Calculated properties

## La-doped wurtzite Al0.75Sc0.25N with La on 8.33% of cation sites, (0001) film at -3% biaxial strain, one quasi-random Al32Sc12La4N48 cell
DFT-r2SCAN results
remark: not checked against measurements
unit-cell parameter a: 3.197 Å
lattice constant c: 5.253 Å

## Ca/Ta co-doped zinc-blende GaN (4.17% Ca and 2.08% Ta, as fractions of cation sites), stress-free, one quasi-random Ga45Ca2TaN48 cell
DFT (LDA) results
remark: not checked against measurements
unit-cell parameter a: 4.493 Å

## layered hexagonal AlN doped with 16.7 cat% Lu, held flat, clamped to the wurtzite phase's (0001) plane at 0% biaxial strain, one quasi-random Al40Lu8N48 cell
DFT (LDA) results
remark: not checked against measurements
unit-cell parameter a: 3.189 Å
lattice constant c: 4.492 Å

## AlN:Be,O (rock salt, Be cation fraction 8.33%, O anion fraction 8.33%), stress-free, one quasi-random Al44Be4N44O4 cell
DFT-PBEsol results
remark: not checked against measurements
unit-cell parameter a: 4.029 Å

## orthorhombic Ni3Sb in Pmmn, axes a < c < b
DFT-r2SCAN results
a-axis lattice constant: 4.245 Å
b-axis lattice constant: 5.273 Å
lattice parameter c: 4.479 Å
lab value: a = 4.301, b = 5.35, c = 4.526 Å (diffraction, on the paper's own axes)

## ZrO2 (Pca2₁) doped with Ge at 6.25% of the cation sublattice, (001) film at -1% biaxial strain, one quasi-random Zr30Ge2O64 cell
DFT (LDA) results
remark: not checked against measurements
unit-cell parameter a: 5.176 Å
unit-cell parameter b: 4.948 Å
lattice constant c: 5.054 Å

## orthorhombic IrTiSi in Pnma, axes b < a < c
DFT-r2SCAN results
a-axis lattice constant: 6.258 Å
b-axis lattice constant: 3.850 Å
lattice parameter c: 7.200 Å

## polar Pca2₁ phase of Hf0.5Zr0.5O2 with 3.12 cat.% Lu and 3.12 cat.% Ta, stress-free, one quasi-random Hf15Zr15LuTaO64 cell
r²SCAN+rVV10 results
remark: not checked against measurements
unit-cell parameter a: 5.251 Å
unit-cell parameter b: 5.041 Å
lattice constant c: 5.065 Å

## polar Pca2₁ phase of HfO2 with 6.25 cat.% Gd and 6.25 cat.% Ta, stress-free, one quasi-random Hf28Gd2Ta2O64 cell
DFT (LDA) results
remark: not checked against measurements
unit-cell parameter a: 5.193 Å
unit-cell parameter b: 4.996 Å
lattice constant c: 5.014 Å

## cubic InPd in Pm-3m
DFT-r2SCAN results
a-axis lattice constant: 3.268 Å
lab value: a = 3.243 Å

## rock salt AlN with Zr on 12.5% of the cation sites and compensating vacancies on 4.17% of the cation sites, stress-free, one quasi-random Al40Zr6N48 cell
DFT-PBEsol results
remark: not checked against measurements
unit-cell parameter a: 4.142 Å

## cubic In2PtLi in Fm-3m
DFT-PBEsol results
a-axis lattice constant: 6.512 Å

## cubic GaIrLi2 in F-43m
DFT-PBEsol results
a-axis lattice constant: 5.918 Å

## wz-AlN:Ca,Si with 8.33% Ca and 8.33% Si as percentages of all cation sites, (0001) film at +1% biaxial strain, one quasi-random Al40Ca4Si4N48 cell
DFT-r2SCAN results
remark: not checked against measurements
unit-cell parameter a: 3.176 Å
lattice constant c: 5.008 Å

## rutile phase of TiO2, (001) film at 0% biaxial strain, space group P42/mnm, the ideal rutile cell's axes a ≤ b
DFT (LDA) results
remark: not checked against measurements
cell parameter a: 4.552 Å
b lattice parameter: 4.552 Å
lattice parameter c: 2.919 Å
cell volume per formula unit: 30.24 Å^3

## polar orthorhombic (Pca21) Hf0.5Zr0.5O2 with Sr on 3.12% of the cation sites and compensating vacancies on 1.56% of the O sites, (111) film at +3% biaxial strain, one quasi-random Zr16Hf15SrO63 cell
DFT-r2SCAN results
remark: not checked against measurements
unit-cell parameter a: 5.346 Å
unit-cell parameter b: 5.125 Å
lattice constant c: 5.148 Å

## cubic zinc-blende Al0.83Sc0.17N with 4.17% of the cations substituted by Y, stress-free, one quasi-random Al38Sc8Y2N48 cell
DFT (LDA) results
remark: not checked against measurements
unit-cell parameter a: 4.454 Å

## wurtzite AlN with Li on 16.7% of the cation sites and V on 16.7% of the cation sites, stress-free, one quasi-random Al32Li8V8N48 cell
r²SCAN+rVV10 results
remark: not checked against measurements
unit-cell parameter a: 3.153 Å
lattice constant c: 4.932 Å

## Ca/Si co-doped zinc-blende AlN (4.17% Ca and 4.17% Si, as fractions of cation sites), stress-free, one quasi-random Al44Ca2Si2N48 cell
DFT-r2SCAN results
remark: not checked against measurements
unit-cell parameter a: 4.396 Å

## anatase TiO2 co-doped with 2 Y on Ti and 2 F on O sites per 8 formula units, lowest arrangement found, stress-free, space group P-1, the ideal anatase cell's axes a ≤ b
DFT (LDA) results
remark: not checked against measurements; the anatase cell is partly reconstructed
cell parameter a: 3.608 Å
b lattice parameter: 3.719 Å
lattice parameter c: 10.693 Å
cell volume per formula unit: 35.37 Å^3
maximum deviation of the cell angles from 90°: 9.6 deg

## wurtzite AlN, (0001) film at +2% biaxial strain
DFT-r2SCAN results
remark: not checked against measurements
unit-cell parameter a: 3.169 Å
lattice constant c: 4.921 Å

## Sn-substituted perovskite CaTiO3 (2 Sn on Ti sites per 8 formula units), one quasi-random cell, stress-free, space group P21, pseudocubic axes a ≤ b ≤ c
r²SCAN+rVV10 results
remark: not checked against measurements
cell parameter a: 3.838 Å
b lattice parameter: 3.844 Å
lattice parameter c: 3.852 Å
cell volume per formula unit: 56.82 Å^3
average inter-octahedral bond angle at the shared anions: 152.0 deg
maximum deviation of the cell angles from 90°: 1.2 deg

## tetragonal Al3Os2 in I4/mmm
DFT-PBEsol results
a-axis lattice constant: 3.101 Å
lattice parameter c: 14.1615 Å
lab value: a = 3.106, c = 14.184 Å

## zinc blende GaN with Zn on 4.17% of the cation sites and Zr on 4.17% of the cation sites, stress-free, one quasi-random Ga44Zn2Zr2N48 cell
r²SCAN+rVV10 results
remark: not checked against measurements
unit-cell parameter a: 4.515 Å